Calculated properties

Q: What does DFT-PBEsol give for Cs₂S₃ (dicesium trisulfide) (Cmc2₁)?
A: The calculated largest E_g near the Fermi energy is 1.286 eV and the calculated E_LUMO − E_HOMO is 1.286 eV.

Task: estimate the vdW-DF-C09 result for Zn_Al (site 2 of 2) in InAl₂N₃ (Cmc2₁) (sublattice concentration 1/8).
Answer: calculated largest E_g near the Fermi energy 1.613 eV and calculated E_LUMO − E_HOMO 0.000 eV

Task: estimate the HSE06@PBE result for Sb_Bi in alpha-bismuth niobate (sublattice concentration 1/8).
Answer: calculated largest E_g near the Fermi energy 4.330 eV and calculated E_LUMO − E_HOMO 4.330 eV
In experiments on BiNbO4 (Pnna), the optical gap is 3.08 eV (at an unstated temperature, by diffuse reflectance, on a polycrystal).

Task: estimate the DFT (LDA) result for Pb2ZrTiO6 (P4mm).
Answer: calculated largest E_g near the Fermi energy 1.573 eV and calculated E_LUMO − E_HOMO 1.573 eV

Task: estimate the DFT-PBE result for MgCd₂Se₃ (P2₁).
Answer: calculated largest E_g near the Fermi energy 1.223 eV and calculated E_LUMO − E_HOMO 1.223 eV

Task: estimate the DFT (LDA) result for neutral V_Ga (site 2 of 2) in beta-gallium(III) selenide (30-site supercell).
Answer: calculated largest E_g near the Fermi energy 0.923 eV and calculated E_LUMO − E_HOMO 0.000 eV
As measured, undoped Ga2Se3 (β, Cc) has a band gap of 2.04 eV (77 K, indirect, electroabsorption).

Task: estimate the PBE0 result for Ba_Sr in Sr₂LaFeO₆ (R3̄) (sublattice concentration 1/6).
Answer: calculated largest E_g near the Fermi energy 2.640 eV, calculated E_LUMO − E_HOMO 2.640 eV, net spin magnetization integrated over the cell 9 μ_B and largest local spin magnetic moment μ_spin 3.028 μ_B

Task: estimate the DFT-PBE result for neutral Ti_Zr in HfZr₂TiO₈ (Cmmm) (24-site supercell).
Answer: calculated largest E_g near the Fermi energy 2.536 eV and calculated E_LUMO − E_HOMO 2.536 eV

Q: What does RPBE give for neutral Hᵢ in MoSeS (molybdenum sulfide selenide) (P3̄m1) (+3.6% biaxial strain in the (0001) plane of the ordered structure, 24-atom supercell)?
A: The calculated largest E_g near the Fermi energy is 0.264 eV and the calculated E_LUMO − E_HOMO is 0.000 eV.
Experiment gives MoSeS (P3m1) an optical gap of 1.68 eV (film, 1 layer, photoluminescence).

Q: What does HSE06+D3(BJ) give for Ga₂AlInO₆ (Cm)?
A: The calculated largest E_g near the Fermi energy is 3.882 eV and the calculated E_LUMO − E_HOMO is 3.882 eV.

Q: What does r2SCAN+D3(BJ)-ATM give for As_Te in Bi₂TeI (R3̄m) (sublattice concentration 1/8)?
A: The calculated largest E_g near the Fermi energy is 0.255 eV and the calculated E_LUMO − E_HOMO is 0.000 eV.

Task: estimate the PBE0 result for Bi_Se (site 2 of 3) in InGa₃TeSe₃ (P3m1) (8.33% Bi-doped).
Answer: calculated largest E_g near the Fermi energy 0.922 eV and calculated E_LUMO − E_HOMO 0.000 eV

Q: What does HSE06@PBE give for neutral Ga_In (next to 2 As and 2 P) in In₂Ga₄P₅As (Pm) (24-site supercell)?
A: The calculated largest E_g near the Fermi energy is 1.657 eV and the calculated E_LUMO − E_HOMO is 1.657 eV.

Task: estimate the optB88-vdW result for Ba2SrTi3O9 (Pmm2).
Answer: calculated largest E_g near the Fermi energy 1.825 eV and calculated E_LUMO − E_HOMO 1.825 eV

Q: What does HSE06@PBE give for neutral W_Mo in ordered Mo₀.₅W₀.₅Se₂ (P6̄m2) (24-site supercell)?
A: The calculated largest E_g near the Fermi energy is 1.366 eV and the calculated E_LUMO − E_HOMO is 1.366 eV.
When Mo0.5W0.5Se2 (monolayer, P63/mmc) is measured, the optical gap is 1.65 eV (monolayer, 12 K, photoluminescence).

Task: estimate the DFT-PBE result for ZnO (R3m).
Answer: calculated largest E_g near the Fermi energy 0.727 eV and calculated E_LUMO − E_HOMO 0.727 eV
In experiments on ZnO (phase not stated), the band gap is 3.2 eV (near room temperature).

Q: What does AM05 give for neutral V_O (site 3 of 4) in BaSrTi₂O₆ (BST50) (Cm) (30-site supercell)?
A: The calculated largest E_g near the Fermi energy is 2.113 eV and the calculated E_LUMO − E_HOMO is 0.000 eV.
In the lab, Ba0.5Sr0.5TiO3 (alloy, Pm-3m) shows an optical gap of 3.2 eV (film, spin-coated at 8000 rpm on Si(100), annealed 850 C, reflectance Tauc plot).

Q: What does DFT-PBEsol give for Sn_In (site 1 of 3) in ordered Sc₀.₅In₀.₅N (Pmm2) (sublattice concentration 1/6)?
A: The calculated largest E_g near the Fermi energy is 1.087 eV and the calculated E_LUMO − E_HOMO is 0.000 eV.

Task: estimate the HSE06@PBE result for SrSnO₃ (strontium stannate) (Imma).
Answer: calculated largest E_g near the Fermi energy 3.433 eV and calculated E_LUMO − E_HOMO 3.433 eV
When SrSnO3 (Pnma) is measured, the optical gap is 3.88 eV (298 K, direct allowed, undoped sample, UV-visible absorption).

Q: What does PBEsol+D3 give for ordered Ga₀.₅Al₀.₅N (Cm)?
A: The calculated largest E_g near the Fermi energy is 2.999 eV and the calculated E_LUMO − E_HOMO is 2.999 eV.

Q: What does DFT-PBEsol give for KNbF₆ (potassium hexafluoroniobate) (P4₂/mcm)?
A: The calculated largest E_g near the Fermi energy is 5.424 eV and the calculated E_LUMO − E_HOMO is 5.424 eV.

Task: estimate the HSE06@PBE result for monoclinic hafnium oxide (P2₁/c).
Answer: calculated largest E_g near the Fermi energy 5.901 eV and calculated E_LUMO − E_HOMO 5.901 eV
In experiments on it, the band gap is 5.7 eV (monoclinic).

Task: estimate the DFT (LDA) result for neutral Hᵢ in CaI₂ (calcium iodide) (Pnnm) (24-site supercell) (remark: doubtful).
Answer: calculated largest E_g near the Fermi energy 1.580 eV
As measured, undoped CaI2 (P-3m1) has a band gap of 6.0 eV.

Task: estimate the DFT-PBEsol result for Se_N (next to 1 Ge and 3 Si) in GeSi₂N₄ (Imma) (sublattice concentration 1/16).
Answer: calculated largest E_g near the Fermi energy 0.455 eV and calculated E_LUMO − E_HOMO 0.000 eV